Computed values

## MgMnN₂ (R3̄m, no. 166)
r2SCAN results
largest atomic moment: 2.56 μB
magnetisation: 0.00 T
lead of parallel spins over the best other order: -38 meV per magnetic atom

## Li₆O(AsO₄)Cl (F4̄3m, no. 216)
r2SCAN results
formation energy: -2.04 eV/atom

## K3AlH6 (P21/c)
r2SCAN results
volume: 15.2 Å³/atom

## MnGe₂ (I4/mcm, no. 140)
r2SCAN results
formation energy: 0.07 eV/atom

## W2Mn3Si (P63/mmc)
r2SCAN results
bulk modulus: 253 GPa

## Pb₂TeS (R3̄m, no. 166)
HSE06 results
theoretical least direct gap: 0.99 eV
theoretical band gap with spin-orbit coupling: 0.27 eV

## Hf₄BN₃ (P6₃/mmc, no. 194)
the RPA on the bulk modulus (on r2SCAN's orbitals) results
bulk modulus by the RPA: 253 GPa

## BaSr₂(AsO₄)₂ (R3̄m, no. 166)
r2SCAN results
formation energy: -2.51 eV/atom

## NiMnF6 (R-3), start: r²SCAN
G0W0@r2SCAN results
band gap by G0W0 from r2SCAN: 3.82 eV
least direct gap within one spin by G0W0 from r2SCAN: 4.26 eV
splitting of the conduction edge between the spins by G0W0 from r2SCAN: 0.41 eV
splitting of the valence edge between the spins by G0W0 from r2SCAN: 0.82 eV

## Sr₂H₃I (P3̄m1, no. 164)
r2SCAN results
shear modulus: 22 GPa
Young's modulus: 55 GPa

## LiCu2P2 (I4/mmm), (103) surface
r2SCAN results
surface energy: 0.78 J/m2

## nickel, (111)-oriented surface
r2SCAN results
work function: 4.89 eV
experiment: work function = 5.2 eV ((111) face)

## PbTi₃O₇ (P2₁/m, no. 11)
r2SCAN+rVV10 results
density: 5.80 g/cm³
energy above competing phases: -4 meV/atom
cohesive energy: 6.47 eV/atom
experiment: density = 5790 kg/m³ (monoclinic)

## Ti₂NbPd (Fm3̄m, no. 225)
r2SCAN results
density: 7.66 g/cm³
energy above competing phases: 92 meV/atom
cohesive energy: 5.22 eV/atom
states at Fermi level: 1.06 per eV per atom

## AuInTe₂ (I4̄2d, no. 122)
r2SCAN with spin-orbit coupling results
inversion energy by r2SCAN (negative if inverted): -0.51 eV

## dilithium oxide (Fm3̄m, no. 225)
r2SCAN+rVV10 results
volume: 8.0 Å³/atom
experiment: volume = 8.19 Å³/atom (diffraction)